First-principles data

PBE run on Sr2ZrTiO6 (P4/mmm) finished: cell volume per atom = 13.4 Å³ per atom
LDA run on monoclinic N4NbTaTi2 (P2/m, no. 10), sheared by +1.2% between the [001] and [010] axes finished: density of electronic states g(E) within roughly 0.2 eV on either side of the Fermi level = 0.437 states/eV per atom
PBEsol run on OPb, 2D form (remark: doubtful) finished: a-axis length = 3.970 Å
rigid-ion Morse (force field) run on MgZn4O5 (R3m) (remark: without LO-TO splitting) finished: highest phonon wavenumber at q = 0 (without LO–TO splitting) = 698 cm⁻¹
PET-OMAD-S (machine-learned potential) run on permingeatite (Cu3SbSe4) finished: cell volume per atom = 22.1 Å³ per atom; vs experiment: volume 22.59 Å³/atom (diffraction)
PBEsol run on orthorhombic O6PbSrTi2 (Pmm2, no. 25) (remark: doubtful) finished: CBM effective mass = 0.67 mₑ
PBE0@PBE run on AsSSbTe2, 2D form, biaxially strained in plane by -1% finished: VBM depth below vacuum = 5.33 eV
WC run on SSeSn, 2D form (remark: doubtful: the gap is so narrow that the bands may be crossed or inverted) finished: theoretical minimum vertical band gap = 0.511 eV